Computed values

Crystal; Symmetry; System; Method; Remark; Result; observed
Pb₅GeO₈; P1̄; under biaxial strain of +1% in the (001) plane; LAK; doubtful; me* 1.39 mₑ; -
MnFe2PtNi2; P4mm; +2% biaxial strain in the (001) plane; GGA-PBEsol; doubtful; net magnetic moment μ 0.0 μ_B/atom; -
brannerite-type V₂ZnO₆; -; -; DFT-LDA; -; cell volume per atom 10 Å³ per atom; V2ZnO6 (C2): volume 11.07 Å³/atom (diffraction)
NbPt2Se4STe; Cm; -; GGA-PBEsol; -; electronic density of states near the Fermi level (within about 0.2 eV) 0.425 states/eV per atom; -
4H-Ge; -; uniaxial strain ∥ [0001]: +3%; r²SCAN; -; cell volume per atom 23 Å³ per atom; unstrained Ge (Fd-3m): volume 22.63 Å³/atom (diffraction)
GaInB₄As₆; Cm; uniaxial strain ∥ [001]: -2%; HSE; -; "distance from As to its farthest first-shell neighbor 2.159 Å; average transverse strain 0.452 %"; -
Al₃Rh; P6₃/mmc; -; GGA-PBEsol; -; cell volume per atom 15 Å³ per atom; -
InAgAuCu; Pmm2; -; DFT-LDA; doubtful: it includes the strain energy of another functional's geometry; E_form -0.1 eV/atom; -
AlCoGe; Imma; -; GGA-PBEsol; -; E_form -0.3 eV/atom; -
CdAuY₄; P4/mmm; -; MACE-MPA-0 (machine-learned potential); -; lowest Γ-point phonon frequency excluding acoustic modes (imaginary reported as negative) 46.08 cm-1; -
ordered Ta₀.₆Nb₀.₄C; Immm; under biaxial strain of +0.75% in the (010) plane; optB88-vdW; -; electronic density of states near the Fermi level (within about 0.2 eV) 0.344 states/eV per atom; -
Zr6FeBi2; P-62m; -; HSE; -; E_form -0.3 eV/atom; -
HgAg₂GeSOTe₂; P1; under biaxial strain of +1% in the (001) plane; r²SCAN; doubtful: it relaxed to a cell whose proportions differ from the given one's by over 8%; calculated minimum vertical band gap 0.177 eV; -
YSe₅; Cmcm; -; HSE06+D3(BJ); doubtful: it includes the strain energy of another functional's geometry; E_form -0.7 eV/atom; -
C₂N₂S; Pbca; under biaxial strain of +1% in the (100) plane; r²SCAN+D3(BJ)-ATM; -; calculated E_gap 4.0 eV; -
LiGaSTe; Cc; -; GGA-PBEsol; -; static k value 10; -